First-principles data

| Formula | Space group | Case | experimental value | Theory | Remark | Result |
|---|---|---|---|---|---|---|
| Mo₃S₂Se₈W₂ | - | vanadium-on-Mo substitution (site 3 of 3) in a sheet, 1 out of 6 | - | SCAN+rVV10 | doubtful | work function 5.51 eV |
| AsIn₆P₄Sb | C222 | - | - | SevenNet-0 (machine-learned potential) | - | volume 28.5 Å³ per atom |
| KLi₂As (potassium lithium arsenide) | R3̄m | - | - | PBEsol | - | energy of formation -0.58 eV per atom |
| Ti4VGa3 | I4/mcm | - | - | PBEsol | - | density of states within about 0.4 eV of the Fermi level 1.058 states/eV per atom; spin polarisation near the Fermi level -3.90 %; shear modulus (Hill average) 70.36 GPa; Young's modulus (Hill average) 180.2 GPa; elastic constant C11 258.2 GPa; elastic constant C12 91.84 GPa |
| Mg₅Rh₆Si (magnesium rhodium silicide) | Cmmm | (010) surface, film 12.9 angstroms in thickness | - | PBEsol | doubtful | density of states within about 0.2 eV of the Fermi level 0.597 states/eV per atom |
| dinickel silicide (Ni₂Si) | P6̄2m | - | Ni2Si (P63/mmc): volume = 10.22 Å³/atom (diffraction) | MACE-MPA-0 (machine-learned potential) | - | volume 11.0 Å³ per atom |
| intermetallic Ir₂AuZn₄ | Cmmm | Al-on-Zn substitution (AlZn) (11-fold site), 1 out of 16 | - | HSE06 | - | density of states within about 0.4 eV of the Fermi level 0.201 states/eV per atom |
| BaSrPd2P2 | P-3m1 | (11-20) surface, 8.3 Å film | - | mBEEF | - | work function 3.38 eV |
| YNbN2 | P63/mmc | - | - | PBEsol | - | energy of formation -1.63 eV per atom |
| intermetallic Pd₆AuAg | P4/mmm | Ni-on-Pd substitution (NiPd) (next to 4 Ag and 8 Pd), 1 out of 24 | - | PBEsol | - | density of states within about 0.4 eV of the Fermi level 1.187 states/eV per atom; spin polarisation near the Fermi level -8.18 %; largest spin moment on one atom 0.836 μB |
| intermetallic PdAl₃ | P2₁/m | Zn-on-Al substitution (ZnAl) (3-fold site), 1 out of 36 | - | HSE06 | - | density of states within about 0.4 eV of the Fermi level 0.211 states/eV per atom |
| intermetallic La₃Cu₂Sn₂ | Immm | (100) surface, film 4.4 angstroms in thickness | - | HSE06 | - | net moment 0.13 μB per atom |
| intermetallic HfTaMn₂ | P4/mmm | - | - | r2SCAN | - | net moment 0.13 μB per atom |
| intermetallic AuInSn | F4̄3m | Zn-on-In substitution (ZnIn), 1 out of 8 | - | SG4 | doubtful | density of states within about 0.4 eV of the Fermi level 0.331 states/eV per atom |
| lanthanum sulfide (La₂S₃) | R3̄c | - | La2S3 (phase not stated): band gap = 3.0 eV | LDA | - | calculated band gap 2.52 eV |
| CeHg3 | P63/mmc | - | - | HSE06 | - | density of states within about 0.2 eV of the Fermi level 0.498 states/eV per atom; spin polarisation near the Fermi level -8.81 %; largest spin moment on one atom 1.014 μB |